Simulation summary

compound & symmetry & case & functional & density of states within about 0.2 eV of the Fermi level [states/eV per atom] & mean Fermi velocity [10⁵ m/s] & spin polarisation near the Fermi level [%] & largest spin moment on one atom [μB] & expt. \\
\hline
tetragonal FePd & I4$_{1}$/amd, tetragonal & +0.5% biaxial strain in the (001) plane & LAK & 0.847 & 3.165 & -73.79 & 3.295 & unstrained FePd (P4/mmm): ordered moment 3.01 μB (powder, for Fe, neutron diffraction at room temperature) \\